Compound & Symmetry & System & experiment & Theory & Remark & Top optical phonon [cm-1] \\
\hline
8H-ZnS & - & - & ZnS (F-43m): highest zone-centre phonon = 277 cm⁻¹ (Raman scattering at room temperature) & r²SCAN & without LO-TO splitting & 342 \\
Cs3LuBrCl5 & P1 & - & - & HISS & without LO-TO splitting & 266 \\
InZnY₂ & P4/mmm, tetragonal & -2.4% [001] uniaxial strain & - & MACE-MPA-0 (machine-learned potential) & without LO-TO splitting & 143 \\
RhRuTiGe & F4̄3m, cubic & - & - & MACE-MPA-0 (machine-learned potential) & without LO-TO splitting & 216 \\